Calculated properties

- MgMo$_2$Si$_2$ (#127), tungsten substituting for molybdenum, substituted fraction x = 1/12: DFT-PBEsol substitution energy 0.64 eV
- Ba$_3$Ru$_4$Ga$_4$ (#121): DFT-r2SCAN a 7.918 Å, unit-cell parameter c 7.918 Å
- Ti$_8$PbSi$_3$N$_4$ (#166): MACE-MPA-0 (machine-learned potential) (remark: doubtful: the cell and its end members may not have kept one structure) Ti$_2$PbN–Ti$_2$SiN mixing energy (R$\bar{3}$m endmembers as reference) 26.39 meV/atom
- Y$_2$ZnAl (#123), (110) surface, 5.0 Å slab: DFT-HSE06 workfunction 3.39 eV
- strontium dioxide (#63): DFT-HSE06 calculated widest gap in the density of states around E$_F$ 4.446 eV, calculated E$_{LUMO}$ − E$_{HOMO}$ 4.446 eV
- Al$_5$As$_3$Sb$_2$ (#160), phosphorus substituting for arsenic (site 1 of 3), substituted fraction x = 1/21: DFT-HSE06 calculated widest gap in the density of states around E$_F$ 1.337 eV, calculated E$_{LUMO}$ − E$_{HOMO}$ 1.337 eV
- RuIr2NiAl4 (P4mm): DFT-HSE06 calculated E$_g$ 0.00 eV
- SrNiAl$_2$ (#63), (001) surface, 10.7 Å slab: HISS calculated E$_g$ 0.00 eV
- FePt$_5$ (#123), (110) surface, 3.9 Å slab: DFT-HSE06 D(E) averaged from about 0.2 eV below to about 0.2 eV above E$_F$ 0.524 states/eV per atom, spin polarization P close to the Fermi level 14.85 %, maximum local spin moment 3.589 μB
- MnFe$_3$Se$_4$F$_4$ (#156): DFT-HSE06 calculated E$_g$ 0.00 eV
- AuN2Te (P-1): r2SCAN+D3(BJ) (remark: doubtful) hole eff. mass (directional harmonic avg.) 1.885 m_0
- In7P6As (R3m): DFT-HSE06 ΔE$_f$ -0.33 eV per atom
- AgBSe2, Al substituting for B in a sheet, 1 in 8: DFT (LDA) (remark: doubtful: it includes the strain energy of another functional's geometry) substitution energy -1.62 eV
- distrontium copper trioxide (#71), bromine substituting for oxygen (next to 1 Cu), substituted fraction x = 1/15: DFT-PBEsol D(E) averaged from about 0.4 eV below to about 0.4 eV above E$_F$ 0.173 states/eV per atom
- Ti$_2$CoGa (#123), ruthenium substituting for cobalt, substituted fraction x = 1/8: DFT-PBEsol a 2.792 Å, unit-cell parameter c 7.204 Å, avg. dopant–NN distance (12 neighbors) 2.668 Å, relative change in volume per atom 1.146 %
- Hf$_4$AlP (#97), (100) surface, 9.8 Å slab: DFT-HSE06 calculated E$_g$ 0.00 eV
- AuGaS$_2$ (#9): DFT-HSE06 calculated E$_g$ 2.36 eV
- W$_3$CrB$_4$ (#1), selenium substituting for boron (site 4 of 4), substituted fraction x = 1/16: rev-vdW-DF2 D(E) averaged from about 0.4 eV below to about 0.4 eV above E$_F$ 0.462 states/eV per atom
- Cs$_2$KRbAs$_6$ (#42): PET-MAD-S 1.6 (machine-learned potential) (remark: doubtful: the cell and its end members may not have kept one structure) CsRbAs$_3$–CsKAs$_3$ mixing energy (Fmmm endmembers as reference) 1.264 meV/atom
- YbNi5 (P6/mmm), Co substituting for Ni (8-fold site), 1 in 30: PET-OMat-S (machine-learned potential) substitution energy 0.27 eV
- fluorite-type PtSn$_2$, manganese substituting for tin, substituted fraction x = 1/16: DFT-r2SCAN (remark: doubtful) substitution energy -0.52 eV
- orthorhombic PtSi (Pnma): DFT-HSE06 ΔE$_f$ -0.80 eV per atom [measured: formation enthalpy -120 kJ/mol (298.15 K)]
- NiCuAl$_2$ (#225), (110) surface, 6.2 Å slab: DFT-r2SCAN surface energy σ 1.45 J/m^2
- Ba$_4$Mg$_3$Ag (#123), lead substituting for magnesium (14-fold site), substituted fraction x = 1/12: DFT (LDA) D(E) averaged from about 0.4 eV below to about 0.4 eV above E$_F$ 0.848 states/eV per atom
- WV2O6 (P42/mnm), (001) surface, 8.6 Å film: BEEF-vdW workfunction 4.08 eV
- Ba$_2$EuSbO$_6$ (#225), cesium substituting for barium, substituted fraction x = 1/8: DFT-r2SCAN substitution energy 3.87 eV
- Co$_5$Pt$_7$ (#8): EV93 D(E) averaged from about 0.4 eV below to about 0.4 eV above E$_F$ 1.025 states/eV per atom, spin polarization P close to the Fermi level -48.49 %, maximum local spin moment 1.951 μB
- La$_2$Au$_3$Zn$_6$ (#157), neutral zinc-site vacancy (8-fold site), relative to the pure elements, supercell of 33 atoms: DFT-PBEsol energy of formation 0.90 eV
- CoPt$_4$Ni$_4$ (#139): DFT-PBEsol D(E) averaged from about 0.4 eV below to about 0.4 eV above E$_F$ 1.387 states/eV per atom, spin polarization P close to the Fermi level -49.98 %, maximum local spin moment 1.837 μB
- NbV$_3$O$_8$ (#6): DFT-PBEsol ΔE$_f$ -2.43 eV per atom
- Fr4NaAg3S4 (C2/m): PET-MAD-S 1.6+D3(BJ) (machine-learned potential) transverse elastic wave velocity in the polycrystal 0.994 km/s, Debye temperature from elastic wave velocities 101.7 K
- Fe11Si5 (Pm-3m): DFT-PBEsol D(E) averaged from about 0.4 eV below to about 0.4 eV above E$_F$ 0.784 states/eV per atom, spin polarization P close to the Fermi level 38.34 %, maximum local spin moment 2.529 μB